Computed values

Compound	Space group	System	Functional	Remark	Result	measured
fcc Ir	Fm-3m	-	revTPSS	-	bulk elastic modulus 392 GPa	bulk modulus = 355 GPa
NiCo<sub>3</sub>Si<sub>4</sub>	P2<sub>1</sub>	-	PBE	-	unit cell dimension a 4.453 Å; b-axis lattice constant 4.459 Å; unit-cell edge length c 8.921 Å; ρ 6.522 g/cm3; average nearest-neighbor distance 2.333 Å; lattice parameter β (conventional cell) 90.19 degrees	-
hcp Cd	-	-	PBE	-	cell volume per atom 22.2 Å3/atom	volume = 21.59 Å³/atom (diffraction)
Al3Se2S	-	sheet	PBE	-	VBM depth below vacuum 5.91 eV	-
CuNiCo	P3m1	-	PBE	-	formation energy from the elements 0.06 eV atom⁻¹	-
ordered Sc<sub>0.5</sub>In<sub>0.5</sub>N	R-3m	at 6 GPa	PBE	-	unit cell dimension a 3.250 Å; unit-cell edge length c 15.57 Å; ρ 6.568 g/cm3; average nearest-neighbor distance 2.262 Å; shortest Sc–neighbor distance in the first coordination shell 2.242 Å; longest Sc–X distance (X = first-shell neighbor) 2.242 Å	-
Co<sub>6</sub>GeSi<sub>5</sub>	Pmm2	-0.75% uniaxial strain along [001]	CHGNet 0.3.0 (machine-learned potential)	doubtful: it relaxed to a cell whose proportions differ from the given one's by over 8%	E<sub>strained</sub> − E<sub>unstrained</sub> 0.098 meV per atom; axial stress under uniaxial loading (tensile positive) -0.317 GPa	-
Al<sub>2</sub>Ba	Fd-3m	-	rev-vdW-DF2	-	bulk elastic modulus 43 GPa	-
rock-salt CaTe	Fm-3m	-	PET-OMat-S (machine-learned potential)	-	longitudinal sound velocity v<sub>l</sub> (polycrystalline) 4.058 km s⁻¹; v<sub>t</sub> (polycrystal) 2.353 km s⁻¹; elastic-constant Debye temperature T<sub>D</sub> 243.0 K	-
HfZr<sub>2</sub>O<sub>6</sub>	I4/mmm	at 1.5 GPa	vdW-DF-cx	-	cell volume per atom 10.8 Å3/atom	-
β-LuBO<sub>3</sub>	-	-	PBEsol	-	hole eff. mass (directional harmonic avg.) 1.264 mₑ	-
ordered Zr<sub>0.5</sub>Ti<sub>0.5</sub>S<sub>2</sub>	P4/nbm	-	PBE	-	cell volume per atom 19.8 Å3/atom	-
ordered W<sub>0.25</sub>Mo<sub>0.75</sub>Se<sub>2</sub>	Pmm2	+1.5% biaxial strain in the (010) plane	rev-vdW-DF2	-	hole eff. mass (directional harmonic avg.) 0.886 mₑ; E<sub>strained</sub> − E<sub>unstrained</sub> 5.790 meV per atom; ⟨σ<sub>∥</sub>⟩ (tension positive) 3.057 GPa	-
Mo<sub>5</sub>Ta	P2/m	+3% uniaxial strain along [010]	EAM (force field)	-	E<sub>strained</sub> − E<sub>unstrained</sub> 12.92 meV per atom; axial stress under uniaxial loading (tensile positive) 8.715 GPa	-
SnZrPb<sub>2</sub>O<sub>6</sub>	R3m	-	LDA	-	electron effective mass m* 0.34 mₑ	-
Ta6WB7	C2/m	-	LDA	-	calculated E<sub>gap</sub> 0.00 eV	-
SnZr<sub>3</sub>Ba<sub>4</sub>O<sub>12</sub>	P4/mmm	-	rigid-ion Morse (force field)	-	C<sub>44</sub> 85.97 GPa; ν<sub>VRH</sub> 0.255; longitudinal sound velocity v<sub>l</sub> (polycrystalline) 6.929 km s⁻¹; v<sub>t</sub> (polycrystal) 3.974 km s⁻¹; elastic-constant Debye temperature T<sub>D</sub> 537.6 K	-
Cu<sub>2</sub>MnF<sub>6</sub>	P2<sub>1</sub>/c	-	r²SCAN	-	calculated E<sub>CBM</sub> − E<sub>VBM</sub> over the mesh k-points only (may exceed the true E<sub>g</sub>, taken as 0 if below 0.1 eV) 0.00 eV	-
BAs	P6<sub>3</sub>/mmc	+0.5% biaxial strain in the (0001) plane	rev-vdW-DF2	-	lowest zone-center optical phonon frequency (negative if imaginary) 26.62 1/cm	-
half-Heusler PdMnSb	-	-	PBE	-	ρ 7.819 g/cm3; average nearest-neighbor distance 2.693 Å; unit cell dimension a 6.219 Å; average nearest-neighbor distance at the 8-coordinate Pd site 2.693 Å	a = 6.246 Å (C1_b half-Heusler, 298 K)
SbNbCSn	P3m1	at 0.5 GPa	PBE	-	cell volume per atom 20.9 Å3/atom	-
ordered ZnS<sub>0.4</sub>Se<sub>0.6</sub>	I-4m2	+1.5% biaxial strain in the (100) plane	HSE06	-	calculated minimum direct band gap 2.373 eV	ZnS0.4Se0.6 (alloy, F-43m): band gap = 2.83 eV (film, optical transmittance)
ordered Rb<sub>0.5</sub>K<sub>0.5</sub>Cl	P4/mmm	-2.4% uniaxial strain along [001], other dimensions held	PBE	-	E<sub>strained</sub> − E<sub>unstrained</sub> 2.725 meV per atom; axial stress under uniaxial loading (tensile positive) -1.102 GPa	-
ordered AlP<sub>0.5</sub>As<sub>0.5</sub>	Cm	-	PET-OMat-S (machine-learned potential)	-	G<sub>VRH</sub> 42.78 GPa; aggregate Young's modulus Y (VRH) 107.6 GPa; ν<sub>VRH</sub> 0.258; Vickers hardness (empirical model) 6.460 GPa; longitudinal sound velocity v<sub>l</sub> (polycrystalline) 6.613 km s⁻¹; v<sub>t</sub> (polycrystal) 3.779 km s⁻¹	-
WC-type TaN	-	-	PBE	-	lowest zone-center optical phonon frequency (negative if imaginary) 511.9 1/cm	-
NbVO<sub>4</sub>	Cmmm	+1% biaxial strain in the (001) plane	MACE-MPA-0 (machine-learned potential)	-	E<sub>strained</sub> − E<sub>unstrained</sub> 1.775 meV per atom; ⟨σ<sub>∥</sub>⟩ (tension positive) 2.438 GPa	-
BeF2	Ibam	-	PBE0@PBE	-	calculated E<sub>gap</sub> 11.32 eV	-
WHfS2Se2	Pm	on the lattice of WMoS2Se2	r²SCAN	-	calculated E<sub>gap</sub> 0.00 eV	-
Al<sub>5</sub>InN<sub>3</sub>As<sub>3</sub>	P3m1	at 4 GPa	PBE+D3(BJ)	-	cell volume per atom 15.5 Å3/atom	-
Ru2Co3Si10	I4/mmm	-	PET-OMat-S (machine-learned potential)	without LO-TO splitting	top zone-centre optical mode 372 1/cm	-
MoSSe	-	nanosheet	HSE06	doubtful	VBM depth below vacuum 6.40 eV	-
KNbH3	Pm-3m	+2% biaxial strain in the (111) plane	PBE	without LO-TO splitting	top zone-centre optical mode 1222 1/cm	-